Ca6Zn5Sn (Immm), V(Zn)[0] defect (site 2 of 3), 24-atom cell, from the pure elements by r2SCAN => defect formation energy 0.65 eV
NaScP2O7 (C2) by PBEsol => volume 11.8 Å³ per atom [measured: NaScP2O7 (P21/c): volume = 13.09 Å³/atom (293 K, diffraction)]
Zn4Ge4TeSe3 (P3m1) by vdW-DF3-opt2 => volume 20.5 Å³ per atom
NiBiSe (P2_13), Bi(Ni)[0] defect, 24-atom cell, from the pure elements by r2SCAN+rVV10 => defect formation energy 2.35 eV
LaPdCuGa(11-20) surface (R3m), 8.7 Å film by r2SCAN => mean distance to the nearest neighbour 2.639 Å, distance between the film's outermost nuclei 6.381 Å, shortest distance between two atoms 2.499 Å
Sc4In3N7 (R3), O(N) defect (site 2 of 3), 1 in 14 by PBEsol => substitution energy -2.07 eV
SrNiSi(1 1 0) surface (P2_13), 8.8 Å film by PBEsol => work function 2.47 eV
Rh3Pt5 (C2), neutral Pt vacancy (next to 8 Pt and 4 Rh), 32-atom cell by r2SCAN => mean outward shift of the defect site's first shell of neighbours -0.061 Å, largest shift of a host atom 0.083 Å